Computed values

Compound	Symmetry	System	experiment	Functional	Remark	Result
Fe6Ga2C	P4/mmm	-	-	r²SCAN	-	lowest optical phonon at the zone centre (negative if imaginary) 123.1 cm⁻¹
SnPS3	R-3	-3% uniaxial strain parallel to [11-20]	-	evGW0@PBEsol	doubtful: the cells may differ in a second way, such as a distortion that only some of them made, so their differences needn't come from the stated change	computed smallest direct gap 2.425 eV
TcKRb2O4	I-4	-	-	PBEsol	doubtful	hole mass (harmonic mean over directions) 5.655 m_e
Bi2Au2O2SSe	P4mm	-	-	BEEF-vdW	doubtful: the gap is so narrow that the bands may be inverted	hole mass (harmonic mean over directions) 0.407 m_e
NiCo2LaC	P4/mmm	-	-	r2SCAN+rVV10	-	volume 12.6 Å³ per atom
Ga2AlP3	C222	on the lattice of Ga2AlAs3	-	DD-RSH-CAM	-	computed smallest direct gap 2.135 eV
Ga4Co3Mn	P4/mmm	-	-	PET-OMat-S (machine-learned potential)	-	lowest optical phonon at the zone centre (negative if imaginary) 79.60 cm⁻¹
Cu2ZnPbSe4	I-4	at 6 GPa	-	r²SCAN	-	lattice constant a 5.602 Å; lattice constant c 11.22 Å; density 6.748 g/cm³; mean distance to the nearest neighbour 2.385 Å; shortest distance from Se to its first shell of neighbours 2.335 Å; longest distance from Se to its first shell of neighbours 2.655 Å
Al4MgAgLa	P4/mmm	-	-	r2SCAN+rVV10	-	density of states within about 0.2 eV of the Fermi level 0.358 states/eV per atom
Mg2NaCsSbAs	Imm2	-	-	PBEsol+D3(BJ)	doubtful: it includes the strain energy of another functional's geometry	energy of formation -0.56 eV per atom
SnMg6O8	Fm-3m	-	-	PBEsol	-	mean electron mass 0.34 electron masses
Hg3Cd3Se5Te	P3m1	ε_biax = -1.5% in the (10-10) plane	-	PET-OMat-S (machine-learned potential)	without LO-TO splitting	top optical phonon 178 cm⁻¹
MoWNbTa	F-43m	-	-	r²SCAN	-	energy of formation -0.11 eV per atom
15R-silicon carbide	-	ε_biax = -0.8% in the (11-20) plane	unstrained SiC (P3m1): volume = 10.34 Å³/atom (diffraction)	r²SCAN	-	volume 10.2 Å³ per atom
TiAg4Te4	I-42m	-	-	r²SCAN	-	hole mass (harmonic mean over directions) 0.799 m_e
AgTeO	P1	-3% equibiaxial strain in (001), other strain components zero	-	PBEsol	-	energy relative to the unstrained cell 12.16 meV/atom; mean in-plane stress, positive in tension -3.597 GPa
Al4Ga3Ca	P4/mmm	-	-	PET-OMat-S (machine-learned potential)	-	bulk modulus 59 GPa
HfScCoNi	Amm2	-	-	r²SCAN	-	volume 15.8 Å³ per atom
PtRuZrSc	F-43m	ε_biax = +1% in the (001) plane	-	PBEsol	-	lowest optical phonon at the zone centre (negative if imaginary) 112.4 cm⁻¹
SnCdCs2Cl6	Fm-3m	-	-	PET-OMat-S (machine-learned potential)	-	energy of formation -1.64 eV per atom
KCs2At3	P-3m1	-	-	LDA	-	volume 51.2 Å³ per atom
AlGaAsSb	Pmc2_1	-	-	PBEsol	-	lowest optical phonon at the zone centre (negative if imaginary) 45.93 cm⁻¹; mean lattice thermal conductivity at 300 K 21.27 W/(m K); mean lattice thermal conductivity at 300 K with a single isotope of each element 21.60 W/(m K)
TiBaP2S8	P-3	+4.5% equibiaxial strain in (0001), other strain components zero	-	r²SCAN	-	lowest optical phonon at the zone centre (negative if imaginary) 35.10 cm⁻¹
SnTiO3	P21/m	+1.2% biaxial strain in the (010) plane	-	DSH	-	computed smallest direct gap 3.793 eV